ordered ZnS₀.₅Se₀.₅ (space group Cm) was studied in PBEsol, where its formation energy equals -0.73 eV per atom.
InSi₂SbO₈ (space group I4̄m2) was studied in vdW-DF-C09, where its V/N equals 11.1 Å³ per atom.
Within HSE06, a sheet of HfSe2 is found to have a calculated VBM–CBM gap of 1.18 eV.
ordered Sn₁.₅Ge₀.₅SiN₄ (space group Pm) (+1.6% equibiaxial strain in (010), other strain components zero) was studied in PBE+D3(BJ) (remark: doubtful), where its directionally averaged hole effective mass (harmonic mean) equals 2.087 mₑ.
Within PW91, C15b HfNi₅ (10 GPa) is found to have a N(E) within ~0.2 eV of E_F of 1.081 states/eV per atom, a DOS spin polarization near E_F of -17.44 % and a largest on-site spin moment of 0.209 μB.
LuPb₂AsS₆ (space group P4/mmm) was studied in PBE, where its formation energy equals -0.39 eV per atom.
zinc-blende ScN was studied in HSE06, where its calculated VBM–CBM gap equals 3.64 eV. When ScN (Fm-3m) is measured, the band gap is 0.9 eV.
ilmenite-type LiTaO₃ was studied in PBE, where its directionally averaged hole effective mass (harmonic mean) equals 1.783 mₑ.
Within PBE, B2 CoTi (space group Pm3̄m) is found to have an elastic tensor component C12 of 119.8 GPa, an elastic tensor component C44 of 68.50 GPa, a largest on-site spin moment of 0.965 μB, a ν (Hill average) of 0.318, an aggregate compressional wave velocity V_P of 6.222 km s⁻¹ and a shear sound speed (polycrystalline) of 3.215 km s⁻¹. Experiment gives it a C12 of 129 GPa (rectangular parallelepiped resonance) and a C44 of 68 GPa (rectangular parallelepiped resonance).
Within PBEsol, Ge3Si13 (space group Cm) (-1.6% biaxial strain in the (001) plane) is found to have a calculated VBM–CBM gap of 0.31 eV.
Within PBE, YScAl₂O₆ (space group P3̄m1) is found to have a directionally averaged hole effective mass (harmonic mean) of 1.198 mₑ.
Within SCAN, CaCO3 (space group Pnma) (+0.8% biaxial strain in the (001) plane) (remark: doubtful) is found to have a directionally averaged hole effective mass (harmonic mean) of 2.793 mₑ.
Within MACE-MPA-0 (machine-learned potential), Ca₃Ag₃SbPAs (space group P6̄) is found to have a formation energy of -0.72 eV per atom.
Within PET-OMat-S (machine-learned potential), GeC (space group Pm) (-1% strain applied along the [100] axis) is found to have a V/N of 12.7 Å³ per atom.
ordered W₀.₅Mo₀.₅SeTe (space group P3m1) (1 GPa) was studied in PBE+D3(BJ), where its conduction-band effective mass equals 0.44 mₑ.
Within PBE, Ba2HfZrO6 (space group Fm-3m) (-1% biaxial strain in the (001) plane) is found to have a directionally averaged hole effective mass (harmonic mean) of 1.133 mₑ.